Compound; Space group; Case; Theory; Remark; Result; experimental value
tetragonal LiNi5P; P4/mmm, No. 123; ε_[110] = +3%, uniaxial; PBEsol+DMFT; -; "largest lasting moment of a d shell in the paramagnet 0.335 μB; largest instantaneous moment of a d shell 0.994 μB; mass enhancement of the quasiparticles 1.719"; -
orthorhombic Ag2Ce2O2TeS; Imma, No. 74; -; DFT-HSE06; -; magnetic moment 0.2 μB per atom; -
Au5In4Bi; P3m1; -; DFT-HSE06; -; calculated band gap 0.0 eV; -
orthorhombic Mn2C; Pnnm, No. 58; -; r2SCAN-L; -; "density of states within about 0.2 eV of the Fermi level 0.497 states/eV per atom; spin polarisation near the Fermi level -16.45 %; largest spin moment on one atom 2.591 μB"; -
eta-Sn4Au; Ccce, No. 68; applied [100]–[010] shear of +4.5%; DFT-r2SCAN; -; "mean distance to the nearest neighbour 2.880 Å; shortest distance from Au to its first shell of neighbours 2.876 Å; longest distance from Au to its first shell of neighbours 2.921 Å"; -
trigonal MoNbSe4; P-3m1, No. 164; -; DFT-PBEsol; -; calculated band gap 0.0 eV; -
tetragonal PbGaKS4; I-4, No. 82; with the lattice vectors of KGaSnS4; SCAN; doubtful; electron effective mass 0.72 electron masses; -
MgCr2O4; Fd-3m; -; DFT-r2SCAN; not the ground state; "shear modulus (Hill average) 82.92 GPa; Young's modulus (Hill average) 218.0 GPa; elastic constant C11 270.9 GPa; elastic constant C12 157.9 GPa; elastic constant C44 107.3 GPa; largest spin moment on one atom 2.896 μB"; ordered moment = 2.63 μB (for Cr, 4.2 K)
orthorhombic ordered Ba0.25Ca0.75S; Cmmm, No. 65; Cmmm configuration; DFT-r2SCAN; -; calculated band gap 2.6 eV; -
trigonal PtCo2PdGe2; P3m1, No. 156; -; DFT-PBEsol; -; volume 13 Å³ per atom; -
tetragonal BiAu6Sc; P4/mmm, No. 123; -; DFT-HSE06; doubtful: it includes the strain energy of another functional's geometry; formation energy -0.2 eV per atom; -
tetragonal CoNb5Si2; P-4m2, No. 115; -; DFT-r2SCAN; -; volume 16 Å³ per atom; -
cotunnite (PbCl2); Pnma; +1.5% shear strain between [010] and [100]; evGW@r2SCAN; -; calculated smallest direct gap 5.921 eV; PbCl2 (Pnma): band gap = 4.86 eV (probably a direct gap, at an unstated temperature, from optical spectra, on microcrystals embedded in NaCl)
Mn8Ga; I4/mmm; -; DFT-r2SCAN; -; volume 11 Å³ per atom; -
tetragonal In3AuZr4; P4/mmm, No. 123; -; rVV10; -; density of states within about 0.2 eV of the Fermi level 0.687 states/eV per atom; -
Pd4Ir4Si3Ge; I4mm; -; DFT (LDA); -; calculated band gap 0.0 eV; -